compound; space group; system; measured; method; remark; result
ordered MgTe0.5Se0.5; P4/nmm; 2 + 2 superlattice; -; PBEsol; -; volume per atom 23.1 Å^3/atom
LiAlSiSe4; I-4; -; -; AM05; -; volume per atom 24.2 Å^3/atom
In5GaAs2Sb4; Cm; -; -; HISS+SOC; -; calculated energy band gap 0.24 eV
In3AlAs2P2; Pmm2; -; -; r²SCAN; -; volume per atom 25.6 Å^3/atom
IrGa; Pnma; -; IrGa (Pm-3m): formation enthalpy = -86.6 kJ/mol (give or take 0.019, by direct synthesis calorimetry); r²SCAN; -; formation enthalpy -0.35 eV atom⁻¹
CuInTe2; I-42d; -; band gap = 1.01 eV (chalcopyrite); HSE06; -; calculated energy band gap 1.03 eV
Al2GeSe; I-42d; +3% biaxial strain in the (001) plane; -; PBEsol; -; lowest q = 0 optical phonon frequency ν_opt (minus sign if imaginary) 82.93 cm^-1
GaB2NP2; P3m1; -; -; PBEsol; -; "harmonic mean of the directional hole effective masses 0.372 m_0; shear modulus (VRH average) 132.5 GPa; E_Hill 314.3 GPa; elastic stiffness coefficient c11 368.7 GPa; elastic stiffness coefficient c12 70.07 GPa"
WCdInF6; P312; -; -; WC; doubtful: the cells may be in different spin or electronic states, so their differences needn't come from the stated change; volume per atom 20.8 Å^3/atom
AgTaO3; R-3; -; AgTaO3 (perovskite type): density = 9.244 g/cm³ (X-ray cell volume); r²SCAN; -; "theoretical density 8.227 g/cc; mean nearest-neighbor separation 2.022 Å; unit-cell edge length a 5.355 Å; cell parameter along the c axis 16.43 Å; average distance from the Ag site to its 6 nearest neighbors 2.515 Å"
Mg2Ge2P3As; C2; -; -; vdW-DF3-opt1; doubtful; electron band mass 0.40 m_0
CuBi2CrO6; C2/m; -; -; HSE06; -; formation enthalpy -1.18 eV atom⁻¹
GaAl4N2As3; R3m; -; -; OFR2; -; electronic density of states near the Fermi level (within about 0.2 eV) 0.052 states/eV per atom
V6RhGa; Pm-3; -; -; PBEsol; -; formation enthalpy -0.29 eV atom⁻¹
Hg4CdS3Se2; I4mm; -; -; r²SCAN; -; lowest q = 0 optical phonon frequency ν_opt (minus sign if imaginary) 28.43 cm^-1
Y2Co2In; Immm; -; -; HSE06; doubtful; formation enthalpy -0.36 eV atom⁻¹
AsSBr; P21/m; -; -; rVV10; -; volume per atom 25.9 Å^3/atom
Fe2Ni3Cu; P4/mmm; -; -; WC; -; magnetization M 1.09 μB/atom
Ca2SnSe3; P-3m1; -; -; r²SCAN; -; volume per atom 26.8 Å^3/atom
CSi3; P-3m1; -; -; PET-OMAD-S (machine-learned potential); -; volume per atom 14.5 Å^3/atom
LaInO3; P63/mmc; at 16 GPa; LaInO3 (Pnma) at ambient pressure: volume = 13.97 Å³/atom (295 K, diffraction); r²SCAN; -; volume per atom 14.3 Å^3/atom
ZnCo2Ga; Fm-3m; -; -; MS2; -; "electronic density of states near the Fermi level (within about 0.2 eV) 0.383 states/eV per atom; mean Fermi velocity ⟨vF⟩ 5.428 10⁵ m/s"
V3PtN; Pm-3m; -; -; RPA@r²SCAN; -; formation enthalpy -0.84 eV atom⁻¹
MnRh2Si; Fm-3m; -; -; optB86b-vdW; doubtful: it includes the strain energy of another functional's geometry; formation enthalpy -0.53 eV atom⁻¹
Ta4Mo; R-3m; -; -; optB86b-vdW; -; electronic density of states near the Fermi level (within about 0.2 eV) 1.063 states/eV per atom
ordered In0.5Ga0.5As; Cm; +1.5% biaxial strain in the (001) plane; -; MACE-MPA-0 (machine-learned potential); -; "E_strain 3.160 meV per atom; average of the two in-plane principal stresses (tension taken as positive) 1.244 GPa"
WRh2; Immm; on the lattice of WCo2; -; PBEsol; without LO-TO splitting; highest phonon wavenumber at q = 0 (without LO–TO splitting) 327 cm^-1
Pb2SbI; R-3m; -; -; SCAN+rVV10; -; volume per atom 35.1 Å^3/atom
SiCl4; I-42m; -; -; HSE06+D3; -; lowest q = 0 optical phonon frequency ν_opt (minus sign if imaginary) 42.69 cm^-1
rock-salt TaC; -; -; formation enthalpy = -144.1 kJ/mol (298 K); r²SCAN-L; -; formation enthalpy -0.68 eV atom⁻¹
ordered AlP0.875As0.125; P3m1; -; -; PET-OMat-S (machine-learned potential); -; compression modulus 80 GPa
LiScBr4; P2/m; -; -; HSE06+D3; -; "theoretical density 3.681 g/cc; mean nearest-neighbor separation 2.641 Å; unit-cell edge length a 6.769 Å; length of lattice vector b 3.874 Å; cell parameter along the c axis 6.713 Å; conventional-cell β 107.8 °"